DFT results

[DFT (r2SCAN)] Rb3Nb2AsSe11 (Cc, #9): lattice constant a = 15.263 angstrom, lattice constant b = 13.598 angstrom, c = 10.155 angstrom, β angle = 99.14 degrees
[BEEF-vdW] cobalt phosphorus trisulfide (C2/m, #12): lattice constant a = 5.808 angstrom, lattice constant b = 10.056 angstrom, c = 6.900 angstrom, β angle = 106.81 degrees; vs experiment: a = 5.895, b = 10.19 Å (monoclinic layered, single crystal, 160 K, single-crystal neutron diffraction, on the paper's own axes)
[BEEF-vdW] Gd5Si3 (P63/mcm, #193): lattice constant a = 8.628 angstrom, c = 6.401 angstrom; vs experiment: a = 8.513, c = 6.421 Å (diffraction)